According to MACE-MPA-0 (machine-learned potential), Co3Cu4Pt in P3m1, No. 156 ((0001)-plane biaxial strain: +1.6%) has a cell volume per atom of 12.6 Å^3/atom. At the Stillinger-Weber (force field) level, ordered CdS0.2Te0.8 in R3m, No. 160 (uniaxial strain ε = +1.6% along [11-20]) shows a cell volume per atom of 32.2 Å^3/atom. According to DFT (PBE), a two-dimensional structure of titanium(IV) sulfide (at the lattice parameters of SnS2) has a valence band maximum below the vacuum level of 6.42 eV. At the DFT (PBEsol) level, ScGaAl2N4 in Cm, No. 8 shows a CBM effective mass of 0.29 m_e. At the MACE-MPA-0 (machine-learned potential) level, lanthanum yttrium oxide in P3m1, No. 156 (uniaxial strain ε = -0.75% along [1-100]) shows a cell volume per atom of 15.3 Å^3/atom. According to PBEsol+SOC, rock-salt strontium telluride ((001)-plane biaxial strain: +1.6%) has a harmonic mean of the directional hole effective masses of 0.296 m_e. At the DFT (PBEsol) level, tetragonal Ruddlesden-Popper Sr3Hf2O7 in I4/mmm shows a harmonic mean of the directional hole effective masses of 1.348 m_e. According to CHGNet 0.3.0 (machine-learned potential), rutile TiO2 in P42/mnm (at 7.5 GPa) has a cell volume per atom of 10.3 Å^3/atom. Experiment gives TiO2 (P42/mnm) at ambient pressure a volume of 10.41 Å³/atom (diffraction). At the DFT (PBE) level, Sn2CSi in P3m1, No. 156 (uniaxial strain ε = +1.2% along [0001]) shows a calculated bandgap energy of 0.00 eV. According to DFT (PBE), Y2ScGaN4 in P2/m, No. 10 has a calculated bandgap energy of 0.52 eV. According to AM05, ordered In0.5Al0.5N in P3m1, No. 156 (uniaxial strain ε = +1% along [0001]) has a calculated bandgap energy of 0.51 eV. As measured, In0.5Al0.5N (alloy, wurtzite, P63mc) has an optical gap of 2.56 eV (film, sputtered on sapphire, degenerate n-type 10^20-10^21 cm-3, Burstein-Moss shifted). According to DFT (PBEsol), Ba2CoSe2O6Cl2 in Pnnm, No. 58 (uniaxial strain ε = -1.5% along [010]) has a maximum atom-resolved spin moment of 2.540 μB, a strain energy of 0.461 meV atom⁻¹ and an axial stress under uniaxial loading (tensile positive) of -0.491 GPa. At the LAK level, ScBi2FeO6 in R3, No. 146 (remark: not the ground state; doubtful) shows a CBM effective mass of 3.92 m_e. At the DFT (PBE) level, ordered Ta0.5Nb0.5C in P-6m2, No. 187 (under 20 GPa) shows a mean density of states in a window of roughly ±0.2 eV centred on EF of 0.417 states/eV per atom and a Fermi velocity averaged over the Fermi surface of 6.240 10⁵ m/s. According to DFT (PBEsol), SnPtTe4 in P2/m (+2.4% uniaxial strain along [010]) has a longest Te–X distance (X = first-shell neighbor) of 2.999 Å and a strain averaged over the two transverse directions of -0.825 %. At the PET-MAD-S 1.6+D3(BJ) (machine-learned potential) level, Sc3InAlN5 in I4mm, No. 107 ((110)-plane biaxial strain: +3%) shows a strain energy of 22.61 meV atom⁻¹ and an average in-plane stress (tensile positive) of 10.20 GPa.